Compound	Symmetry	Case	Method	Remark	Result	experimental value
GeSe	Cmcm	-	LDA	-	lowest zone-center optical phonon frequency (negative if imaginary) 19.71 cm-1	-
GaLiHf2	#225	-	r2SCAN+SOC	-	density of states within about 0.2 eV of the Fermi energy 0.498 states/eV per atom; mean carrier speed at the Fermi energy 3.418 10⁵ m/s	-
Ca2AsI	#166	-	GGA-PBEsol	-	polycrystalline shear modulus in the Voigt-Reuss-Hill approximation 21.15 GPa; isotropic Young's modulus in the Voigt–Reuss–Hill (VRH) scheme 52.54 GPa; stiffness matrix element C11 69.73 GPa; stiffness matrix element C12 20.18 GPa; stiffness matrix element C13 19.22 GPa	-
InV2	#139	+3% [001] uniaxial strain	optB88-vdW	-	density of states within about 0.2 eV of the Fermi energy 0.729 states/eV per atom; mean carrier speed at the Fermi energy 3.471 10⁵ m/s; E(ε) − E(0) 6.098 meV per atom; uniaxial stress (tension positive) 4.071 GPa	-
Zn2MgSeTe2	#156	+3.6% [0001] uniaxial strain	r²SCAN	-	computed lowest direct band-gap energy E_dir 0.917 eV	-
SnGeSeTe	#6	-	GGA-PBEsol	-	volume 27 Å3/atom	-
Sc2GeS	R-3m	-	r²SCAN	-	E_f -1.5 eV atom⁻¹	-
ScAlN2	P3m1	-	PET-OMat-S (machine-learned potential)	-	orientation-averaged phonon thermal conductivity at 300 K 59.85 W/m-K; κL (⊥ c, 300 K) 62.78 W/m-K; c-axis phonon thermal conductivity κph at T = 300 K 54.01 W/m-K; orientation-averaged phonon thermal conductivity at 300 K for isotopically pure material 59.89 W/m-K	-
delafossite CuLaO2	-	biaxially strained by +2.4% in the (0001) plane	PET-OMAD-S (machine-learned potential)	-	volume 18 Å3/atom	unstrained CuLaO2 (R-3m): volume 18.10 Å³/atom (diffraction)
NbAlO4	#216	-	GGA-PBEsol	-	computed lowest direct band-gap energy E_dir 5.204 eV	-
CrB-type NiB	-	+4.5% [010]/[100] shear strain	BEEF-vdW	-	lowest zone-center optical phonon frequency (negative if imaginary) 204.4 cm-1	-
HfV3B8	P6/mmm	-	GGA-PBEsol	-	E_f -0.8 eV atom⁻¹	-
cubic AlP	-	-	r²SCAN	-	orientation-averaged phonon thermal conductivity at 300 K 105.9 W/m-K; orientation-averaged phonon thermal conductivity at 300 K for isotopically pure material 105.9 W/m-K	thermal conductivity 92 W/(m K) (sphalerite, 300 K)
BaSrScAsO6	F-43m	-	MS-B86bl	-	electron effective mass 0.57 m_0	-
PtNiMnSc	#216	-	r2SCAN+SOC	-	density of states within about 0.2 eV of the Fermi energy 0.623 states/eV per atom; maximum local spin moment 4.086 Bohr magnetons; maximum magnitude of the site-projected orbital moment 0.045 Bohr magnetons	-
TaNb5As2P4	Imm2	-	PET-OMAD-S (machine-learned potential)	without LO-TO splitting	top zone-centre optical mode 379 cm-1	-
Ni2ZrSc	#225	-	GGA-PBEsol	without LO-TO splitting	top zone-centre optical mode 241 cm-1	-
Sn3Si2	#44	uniaxial ε_[010] = +1%, ε⊥ = 0	GGA-PBEsol	without LO-TO splitting	top zone-centre optical mode 372 cm-1	-
AlPt2Sc3	#71	-3% biaxial (001) strain at constant perpendicular cell length	r2SCAN+SOC	-	density of states within about 0.2 eV of the Fermi energy 0.520 states/eV per atom; E(ε) − E(0) 28.54 meV per atom; average of the two in-plane principal stresses (tension taken as positive) -8.714 GPa	-
MgCaSbCl	#166	-	HSE06+D3	without LO-TO splitting	top zone-centre optical mode 270 cm-1	-
BiRhS	#198	-	HISS	-	computed E_gap 1.2 eV	-
SnRh2Y	#139	-	r²SCAN	-	density of states within about 0.2 eV of the Fermi energy 0.380 states/eV per atom; mean carrier speed at the Fermi energy 5.702 10⁵ m/s; Drude ħω_p (rms average over x, y and z) 4.577 eV; intraband plasma frequency ωp (E ∥ ab) 2.546 eV; Drude plasma frequency for light polarized along c 7.063 eV; ρ × λ (directional average) 16.04 10⁻¹⁶ Ω m²	-
AlInSb2	#160	biaxially strained by +0.75% in the (0001) plane	GGA-PBEsol	-	computed E_gap 0.4 eV	-
IrKTe2	#194	-	GGA-PBEsol	-	lowest zone-center optical phonon frequency (negative if imaginary) 22.29 cm-1	-
L12 Ni3Mn	Pm-3m	on the lattice of Ni3Pd	r²SCAN	without LO-TO splitting	top zone-centre optical mode 269 cm-1	-
ZnAg2SiS4	#82	-	SevenNet-0 (machine-learned potential)	-	volume 21 Å3/atom	-
Cs2P2SO5	Imm2	-	PBEsol+D3(BJ)	-	volume 21 Å3/atom	-
Al4InP5	#44	-	evGW@r2SCAN	-	computed E_gap 2.3 eV	-
AlGaP2	#25	-	r²SCAN	-	E_f -0.6 eV atom⁻¹	-
InRuMg	#47	-	GGA-PBEsol	-	density of states within about 0.2 eV of the Fermi energy 0.703 states/eV per atom; mean carrier speed at the Fermi energy 4.123 10⁵ m/s; polycrystalline shear modulus in the Voigt-Reuss-Hill approximation 48.95 GPa; isotropic Young's modulus in the Voigt–Reuss–Hill (VRH) scheme 125.4 GPa; Poisson's ratio (Hill) 0.281; longitudinal sound speed in the polycrystalline material 4.933 km/s	-
Sn2CaS3	#139	+1% [100] uniaxial strain	r²SCAN	-	volume 24 Å3/atom	-
Be3MgSe3Te	#25	-	rMS-RPBEl	-	volume 21 Å3/atom	-